Compound  Space group  Case  Functional  Remark  Result  experimental value
Cr2Ti3O8  C2/m  -  r²SCAN  -  mass density 4.616 g cm⁻³; mean nearest-neighbour distance 1.948 Å; a-axis lattice constant 9.231 Å; b-axis length 5.902 Å; c 4.960 Å; lattice angle β of the conventional cell 90.70 deg  -
MoPtPdCu  No. 216  at the lattice parameters of CoPtPdCu  HSE06  -  density of states within about 0.2 eV of the Fermi energy 0.819 states/eV per atom; avg. Fermi velocity v<sub>F</sub> 3.233 10⁵ m/s  -
NiGe  No. 12  -  AM05  -  theoretical band gap E<sub>g</sub> 0.00 eV  -
In<sub>5</sub>BN<sub>5</sub>P  No. 8  -  LDA  -  density of states within about 0.4 eV of the Fermi energy 0.039 states/eV per atom  -
Nb<sub>2</sub>WVO<sub>8</sub>  No. 65  -  HSE06  not the ground state; doubtful  average volume per atom 11.2 Å³/atom  -
Ta2SnSi3C6  P1  -  r²SCAN  -  mass density 6.861 g cm⁻³; mean nearest-neighbour distance 1.788 Å; a-axis lattice constant 5.712 Å; b-axis length 5.737 Å; c 5.827 Å; average of the 3 shortest interatomic distances from the Ta site 2.113 Å  -
1T''-VTe<sub>2</sub>  -  -  rev-vdW-DF2  -  formation energy per atom -0.33 eV/atom  -
Mn5Co3PtNi  P4mm  -  PBEsol  -  mass density 9.787 g cm⁻³; mean nearest-neighbour distance 2.476 Å; a-axis lattice constant 2.878 Å; c 14.45 Å; mean radius of the first coordination shell around the manganese site 2.628 Å  -
Mg<sub>6</sub>Pd<sub>2</sub>AlGa  No. 25  uniaxial [010] strain of +0.5%  HSE06  -  density of states within about 0.2 eV of the Fermi energy 0.301 states/eV per atom; axial stress under uniaxial loading (tensile positive) 0.445 GPa  -
Zn<sub>2</sub>HgSe<sub>2</sub>Te  No. 8  -  PET-OMat-S (machine-learned potential)  -  average volume per atom 27.7 Å³/atom  -
IrPb2  Fm-3m  -  r²SCAN  -  average volume per atom 24.3 Å³/atom  -
Ir<sub>4</sub>CuAl<sub>3</sub>  No. 47  -  PBEsol  -  theoretical band gap E<sub>g</sub> 0.00 eV  -
Fe<sub>2</sub>Ni<sub>7</sub>  No. 189  biaxially strained by -1.2% in the (10-10) plane  r²SCAN  -  net magnetic moment μ 1.15 Bohr magnetons per atom  -
Ti<sub>3</sub>FeTe<sub>6</sub>  No. 148  -  PBEsol  -  density of states within about 0.2 eV of the Fermi energy 0.658 states/eV per atom; G<sub>H</sub> 50.69 GPa; E<sub>Hill</sub> 122.6 GPa; C<sub>11</sub> 119.5 GPa; C<sub>12</sub> 35.31 GPa; C<sub>13</sub> 49.69 GPa  -
RbAgHgTe<sub>2</sub>  No. 119  -  PET-OMAD-S (machine-learned potential)  -  formation energy per atom -0.41 eV/atom  -
SrPb2SnTe3S  Pm  -2% uniaxial strain along [100]  r²SCAN  -  electron band mass 0.34 mₑ  -
Ti<sub>3</sub>Co<sub>2</sub>PtSi<sub>3</sub>  No. 8  uniaxial [001] strain of +1%  r²SCAN  -  density of states within about 0.2 eV of the Fermi energy 0.659 states/eV per atom; elastic strain energy 0.702 meV/atom; axial stress under uniaxial loading (tensile positive) 1.711 GPa  -
BeSn2ZnTe4  C2/m  -2% biaxial strain in the (001) plane  PBEsol  -  distance from Be to its farthest first-shell neighbor 2.705 Å; ε<sub>zz</sub> (z normal to the (001) plane) 1.848 %  -
TiVIr6  P-6m2  -  PBEsol  -  average volume per atom 13.9 Å³/atom  -
SiSe  No. 216  -  r2SCAN+rVV10  -  density of states within about 0.2 eV of the Fermi energy 0.390 states/eV per atom; avg. Fermi velocity v<sub>F</sub> 5.920 10⁵ m/s; relative energy vs. the Cmc21 polymorph 871.5 meV/atom  -
MgCdHg2Se4  I-42m  +1% biaxial strain in the (110) plane  HSE06  -  theoretical band gap E<sub>g</sub> 1.03 eV  -
HgMg3S3Te  R3m  -  PBEsol  -  average volume per atom 25.4 Å³/atom  -
AlB2-type TiB2  P6/mmm  +3.6% uniaxial strain along [11-20]  r²SCAN  -  a-axis lattice constant 3.048 Å; c 3.201 Å; mass density 4.401 g cm⁻³; mean nearest-neighbour distance 1.953 Å; shortest Ti–neighbor distance in the first coordination shell 2.364 Å; distance from Ti to its farthest first-shell neighbor 2.404 Å  unstrained TiB2 (P6/mmm): density 4.5 g/cm³ (whisker); unstrained TiB2 (hexagonal, P6/mmm): a = 3.03 Å
ZrHfCu  No. 123  -  PET-OMat-S (machine-learned potential)  -  Debye temperature from elastic constants 278.1 K  -
In<sub>2</sub>TaNbO<sub>8</sub>  No. 3  (010) biaxial strain, ε<sub>∥</sub> = +2.4%, ε<sub>⊥</sub> = 0  GLLB-SC  -  theoretical band gap E<sub>g</sub> 5.61 eV  -
TlMgSbBr6  P312  at 2 GPa  HSE06  -  volume change -10.54 %  -
BaSnO<sub>2</sub>  No. 59  -  HSE06+BSE  -  median optical transition energy 5.394 eV  -
B2 TiPd  No. 221  pressure: 7.5 GPa  r²SCAN  -  average volume per atom 15.1 Å³/atom  TiPd (Pm-3m) at ambient pressure: volume 16.08 Å³/atom (diffraction)
Ru2GeSi  P21  -  HSE06@PBE  -  theoretical minimum direct band gap 0.429 eV  RuSi0.5Ge0.5 (alloy, P213): band gap 0.2 eV (electrical transport)
MgGeTe<sub>2</sub>  No. 123  -  r²SCAN  -  bulk modulus K 54 GPa  -
1T-HfSe<sub>2</sub>  -  -  rev-vdW-DF2  -  harmonic mean of the directional hole effective masses 0.280 mₑ  -
TaPt<sub>3</sub>Se<sub>8</sub>  No. 12  +1.6% axial strain along [001] at fixed cross-section  r²SCAN  -  density of states within about 0.4 eV of the Fermi energy 0.266 states/eV per atom  -